## triclinic SnZnCu2S3Se (P1, #1), [010] axis strained uniaxially by -1%
DFT (r2SCAN) results
volume per atom: 20.5 A^3/atom

## chalcopyrite copper aluminum diselenide, +1% biaxial strain parallel to (100)
DFT (r2SCAN) results
volume per atom: 21.8 A^3/atom
observed: unstrained CuAlSe2 (I-42d): volume 21.54 Å³/atom (diffraction)

## monoclinic ordered HgS0.5Se0.25Te0.25 (C2/m, #12)
DFT (PBEsol) results
volume per atom: 22.6 A^3/atom

## hexagonal divanadium nitride
hybrid DFT (HSE06) results
volume per atom: 10.1 A^3/atom

## orthorhombic CuIrZr4 (Cmmm, #65)
MACE-MPA-0 (machine-learned potential) results
volume per atom: 19.5 A^3/atom

## hexagonal YSH (P6_3/mmc, #194), +1% biaxial strain parallel to (11-20)
SCAN0 results
volume per atom: 15.2 A^3/atom

## α-vanadium pentoxide
HSE06+D3(BJ) results
volume per atom: 12.5 A^3/atom
observed: volume 12.65 Å³/atom (diffraction)

## orthorhombic ordered BaCdZn0.5Hg0.5Cu2 (C222, #21)
BEEF-vdW results
volume per atom: 24.2 A^3/atom

## α′-InAg3 (Pm-3m, #221)
BEEF-vdW results
volume per atom: 19.8 A^3/atom
observed: volume 17.79 Å³/atom (diffraction)

## B27 titanium monosilicide
hybrid DFT (HSE06) results
volume per atom: 14.6 A^3/atom

## monoclinic Au3NaK2C6 (C2/m, #12)
DFT (PBEsol) results
volume per atom: 21.5 A^3/atom

## orthorhombic Al2CuPt (Cmme, #67)
r²SCAN+SOC results
volume per atom: 13.7 A^3/atom

## O1-nickel dioxide (P-3m1, #164)
DFT (LDA) results
volume per atom: 8.9 A^3/atom

## rhombohedral Ge2Si3C2 (R3m, #160), 2 GPa
r²SCAN+SOC results
volume per atom: 14.7 A^3/atom

## tetragonal AgLi2SO4F (P-42m, #111)
DFT (PBEsol) results
volume per atom: 11.6 A^3/atom

## GdSnO (C2/m)
DFT (PBEsol) results
volume per atom: 20.6 A^3/atom